When Ba3CeTh2N6 (C2/m) is calculated with DFT-r2SCAN, the calculated least direct gap with spin-orbit coupling is 0.20 eV.

When CdYCsI6 (P312) is calculated with r²SCAN+rVV10, the calculated least direct gap with spin-orbit coupling is 2.66 eV.

When SrPbCdO2Br2 (Cm) is calculated with DFT-r2SCAN, the calculated least direct gap with spin-orbit coupling is 3.06 eV.

We ran DFT-r2SCAN on NaLaTe2O6 (C2/c) and found that its calculated least direct gap with spin-orbit coupling is 3.43 eV.

When SnAgNa2Br5 (Cmc21) is calculated with r²SCAN+rVV10, the calculated least direct gap with spin-orbit coupling is 2.46 eV.

When VPbKO5 (C2/c) is calculated with DFT-r2SCAN, the calculated least direct gap with spin-orbit coupling is 1.92 eV.

When SnCa2Te3 (Immm) is calculated with r²SCAN+rVV10, the calculated least direct gap with spin-orbit coupling is 1.35 eV.

When PdTlBr3 (C2/c) is calculated with r²SCAN+rVV10, the calculated least direct gap with spin-orbit coupling is 0.96 eV.

When BaSb2 (Pc) is calculated with r²SCAN+rVV10, the calculated least direct gap with spin-orbit coupling is 0.44 eV.

When USe2O7 (P-1) is calculated with r²SCAN+rVV10, the calculated least direct gap with spin-orbit coupling is 2.22 eV.

We ran r²SCAN+rVV10 on Bi3GaK6 (P21/m) and found that its calculated least direct gap with spin-orbit coupling is 0.10 eV.

When Y6TeO12 (R-3) is calculated with DFT-r2SCAN, the calculated least direct gap with spin-orbit coupling is 3.84 eV.

When Pb2Cs2O3 (I213) is calculated with r²SCAN+rVV10, the calculated least direct gap with spin-orbit coupling is 1.38 eV.

We ran r²SCAN+rVV10 on CeLi2I6 (P-31m) and found that its calculated least direct gap with spin-orbit coupling is 0.81 eV.

We ran r²SCAN+rVV10 on ordered RbTe0.5S1.5 (P21/c) and found that its calculated least direct gap with spin-orbit coupling is 2.52 eV.

We ran DFT-r2SCAN on K2BiCO7P (P21/m) and found that its calculated least direct gap with spin-orbit coupling is 3.71 eV.

We ran r²SCAN+rVV10 on In2TlKI4 (P2/m) and found that its calculated least direct gap with spin-orbit coupling is 1.68 eV.

We ran DFT-r2SCAN on LiK2IF6 (P-1) and found that its calculated least direct gap with spin-orbit coupling is 3.81 eV.

When UO3 (uranium trioxide) (P212121) is calculated with DFT-r2SCAN, the calculated least direct gap with spin-orbit coupling is 1.82 eV. In experiments on UO3 (P21), the band gap is 2.17 eV (experimental value quoted from Idriss).

When C4H16I4N2O2Pb (P21/c) is calculated with r²SCAN+rVV10, the calculated least direct gap with spin-orbit coupling is 1.39 eV.

When La3SeI7 (P3m1) is calculated with r²SCAN+rVV10, the calculated least direct gap with spin-orbit coupling is 2.75 eV.

When Pb2Tl2Te3 (C2/m) is calculated with r²SCAN+rVV10, the calculated least direct gap with spin-orbit coupling is 0.48 eV.

When Ac2SrH8 (Immm) is calculated with DFT-r2SCAN, the calculated least direct gap with spin-orbit coupling is 3.11 eV.

When C10H16BrN2S4Sb (P-1) is calculated with r²SCAN+rVV10, the calculated least direct gap with spin-orbit coupling is 2.87 eV.

When AuZnF5 (P-1) is calculated with DFT-r2SCAN, the calculated least direct gap with spin-orbit coupling is 2.45 eV.

When HgLiCsS2 (Cmme) is calculated with r²SCAN+rVV10, the calculated least direct gap with spin-orbit coupling is 2.91 eV.

When Ta4Rb6S25 (C2/c) is calculated with r²SCAN+rVV10, the calculated least direct gap with spin-orbit coupling is 1.59 eV. As measured, it has a band gap of 2.35 eV (powder, diffuse reflectance).

We ran r²SCAN+rVV10 on KLiGaI3 (P21/m) and found that its calculated least direct gap with spin-orbit coupling is 3.18 eV.

We ran r²SCAN+rVV10 on SbSeO3F (P21/m) and found that its calculated least direct gap with spin-orbit coupling is 4.08 eV.

When PtC10N2H10Cl4 (C2/m) is calculated with r²SCAN+rVV10, the calculated least direct gap with spin-orbit coupling is 0.76 eV.

When RhGeTe (Pbca) is calculated with DFT-r2SCAN, the calculated least direct gap with spin-orbit coupling is 0.40 eV.

When BiCa3P (C2/c) is calculated with r²SCAN+rVV10, the calculated least direct gap with spin-orbit coupling is 1.04 eV.